* CdS [I-4m2], on the lattice of MnS: GGA-PBE (remark: doubtful) electron effective mass 0.15 m₀; vs experiment: unstrained CdS (P63mc): electron mass = 0.21 m_e (average weighted mass)
* MgCdZn<sub>2</sub>S<sub>4</sub> [#156], -1.5% uniaxial strain parallel to [11-20]: GGA-PBE directional harmonic mean hole mass ⟨1/m<sub>h</sub>*⟩⁻¹ 0.536 m₀, energy relative to the unstrained structure 1.161 meV atom⁻¹, stress along the uniaxial loading direction (positive for tension) -1.009 GPa
* TaMoS<sub>3</sub>Se [#156], (0001)-plane biaxial strain: +0.8%: LDA N(E) within ~0.2 eV of E<sub>F</sub> 0.420 states/eV per atom
* CdN<sub>4</sub> [#12]: PET-MAD-S 1.6 (machine-learned potential) atomic volume 11.0 Å3/atom
* MnFe2Ni [P3m1]: GGA-PBE (remark: doubtful) mass density 8.732 g cm⁻³, average distance from each atom to its closest neighbor 2.430 Å, a-axis lattice constant 2.482 Å, c 8.032 Å, mean Ni-site bond distance (CN = 12) 2.492 Å
* ordered WS<sub>1.5</sub>Se<sub>0.5</sub>, two-dimensional crystal: HSEsol calculated energy gap 2.38 eV
* InGa4YN6 [P3m1]: MACE-MPA-0 (machine-learned potential) atomic volume 13.5 Å3/atom
* CdMgSeTe [#123]: PET-OMAD-S (machine-learned potential) (remark: without LO-TO splitting) top zone-centre optical mode 217 cm⁻¹
* ZnHgSeTe [#156]: GGA-PBEsol (remark: without LO-TO splitting) top zone-centre optical mode 206 cm⁻¹
* TiSiC2 [R3m], +1.5% biaxial strain in the (0001) plane, other dimensions held: PET-OMat-S+D3(BJ) (machine-learned potential) min. optical phonon freq. at Γ (imag. as negative) 154.7 cm⁻¹
* PbTiO<sub>2</sub>S [#123]: GGA-PBEsol (remark: doubtful: the gap is so narrow that the bands may be crossed or inverted) calculated energy gap 0.05 eV
* LaBi<sub>3</sub>O<sub>8</sub> [#8]: HSE06@PBE calculated E<sub>g</sub> (direct) 2.301 eV
* KScNb<sub>2</sub>O<sub>6</sub> [#121]: GGA-PBEsol N(E) within ~0.2 eV of E<sub>F</sub> 0.603 states/eV per atom
* Na<sub>2</sub>MgSe<sub>2</sub> [#72]: GGA-PBEsol atomic volume 25.0 Å3/atom
* rocksalt germanium monoselenide [#225]: BLYP atomic volume 24.5 Å3/atom; vs experiment: GeSe (Pnma): volume = 22.91 Å³/atom (diffraction)
* K2NiF4-type C2S, (110) biaxial strain, ε<sub>∥</sub> = +2%, ε<sub>⊥</sub> = 0: LDA (remark: doubtful) directional harmonic mean hole mass ⟨1/m<sub>h</sub>*⟩⁻¹ 1.085 m₀
* ordered SnS<sub>0.5</sub>Se<sub>1.5</sub>, two-dimensional crystal: HSE06@PBE (remark: doubtful) CBM depth below vacuum 4.98 eV
* Cs<sub>2</sub>AuBiI<sub>6</sub> [#123]: MACE-MPA-0 (machine-learned potential) (remark: without LO-TO splitting) top zone-centre optical mode 109 cm⁻¹
* MgZn3O4 [P3m1], -1% biaxial strain in the (10-10) plane: GGA-PBEsol atomic volume 11.8 Å3/atom
* BiSb<sub>3</sub>Te<sub>6</sub> [#8]: PBE+D3(BJ) atomic volume 31.3 Å3/atom
* ordered MoS<sub>0.25</sub>Se<sub>1.75</sub> [#6]: rev-vdW-DF2 directional harmonic mean hole mass ⟨1/m<sub>h</sub>*⟩⁻¹ 0.978 m₀
* MoSn2 [P6222]: SevenNet-l3i5 (machine-learned potential) (remark: doubtful: it relaxed to a cell whose proportions differ from the given one's by over 8%) atomic volume 20.1 Å3/atom
* MoNiGeSi [#11]: PET-OMat-S (machine-learned potential) bulk modulus 155 GPa
* VMn<sub>5</sub>O<sub>8</sub> [#12]: PBE+U E<sub>f</sub> -2.15 eV per atom